Compound & Space group & System & Functional & Remark & Net magnetic moment [μB per atom] & experiment \\
\hline
Ru3Nb2N5 & R-3m, no. 166 & fixed Ti3Nb2N5 cell & r²SCAN & - & 0.18 & - \\
Mg2Mn2N & P4/mmm & +1.5% uniaxial strain along [100] & GGA-PBE & not the ground state & 0.90 & - \\
MoCo2Si & Fm-3m & on the lattice of CrCo2Si & GGA-PBEsol & - & 0.35 & - \\
antiperovskite Mn3AlC & Pm-3m, no. 221 & fixed Mn3ZnC cell & PW91 & - & 0.86 & Mn3AlC (Pm-3m): net moment 0.72 μB/atom (extrapolated to 0 K, from the saturation magnetisation, on an induction-melted alloy) \\
Co3NiCu2 & Cm, no. 8 & uniaxial [010] strain of +1% & RPBE & - & 0.94 & - \\
Sr3InNiO6 & R-3c & - & PBE+U & - & 0.09 & - \\
BaSrCrBiSe6 & F-43m, no. 216 & - & AM05 & - & 0.23 & - \\
Co & Fm-3m & - & r²SCAN & - & 1.86 & saturation moment per atom 1.74 μB (fcc, saturation magnetization) \\
CdMnTe2 & Pmmm, no. 47 & - & LAK & - & 0.00 & - \\
Mn3Pd3AsP2 & P-6, no. 174 & - & MS2 & - & 1.24 & - \\
ZrMn & Cmmm, no. 65 & fixed NbMn cell & LDA & - & 0.00 & - \\
La2FeAlO6 & P4/mmm, no. 123 & - & r²SCAN & - & 0.50 & - \\
MnCo4 & R-3m, no. 166 & - & GGA-PBEsol & doubtful & 0.74 & - \\
Fe2OTe & - & sheet & revPBE & doubtful: the cells may differ in a second way, such as a distortion that only some of them made, so their differences needn't come from the stated change & 1.44 & - \\
KSr3V4O12 & P2 & - & r²SCAN & - & 0.15 & - \\
MnS2 & Pnnm & +3% biaxial strain in the (001) plane & RPBE & - & 0.00 & - \\
Ti3VO8 & Immm, no. 71 & - & GGA-PBE & - & 0.08 & - \\
KMnSe2 & R3m, no. 160 & - & GGA-PBEsol & not the ground state & 1.00 & - \\
Ag2MnSnS4 & I-42m, no. 121 & - & MS2 & - & 0.62 & - \\
EuIn2Si2 & P4mm, no. 99 & fixed CaIn2Si2 cell & GGA-PBE & - & 1.37 & - \\
Na2Li6MnO6 & P6_3cm, no. 185 & - & r²SCAN & - & 0.00 & - \\
Na3Li2FeF8 & R-3m, no. 166 & - & PBE+U & - & 0.36 & - \\
MgV2O4 & I4_1/amd, no. 141 & (001) biaxial strain, ε = +1% & vdW-DF-cx & - & 0.00 & - \\
TiBiMn2O6 & R3 & - & GGA-PBE & - & 0.10 & - \\
BiRuFe2O6 & R3, no. 146 & - & AM05 & - & 0.10 & - \\
Mn2GaAl2Pb & P4mm, no. 99 & fixed Mn2GaAl2Ge cell & r2SCAN+rVV10 & - & 0.70 & - \\
KFe2As2 & I4/mmm, no. 139 & - & GGA-PBE & - & 0.32 & - \\
CoPdGe & P4/nmm & - & GGA-PBEsol & - & 0.16 & - \\
CoNiAl2 & P2/m, no. 10 & (010) biaxial strain, ε = +0.75% & GGA-PBEsol & - & 0.18 & - \\
Fe2MnNi & R-3m & - & GGA-PBEsol & doubtful & 0.61 & - \\
L12 MnNi3 & - & - & r²SCAN & - & 1.37 & saturation moment per atom 1.02 μB (Cu3Au type (L1_2)) \\
CrTiCN & Cm, no. 8 & - & r2SCAN+rVV10 & - & 0.00 & - \\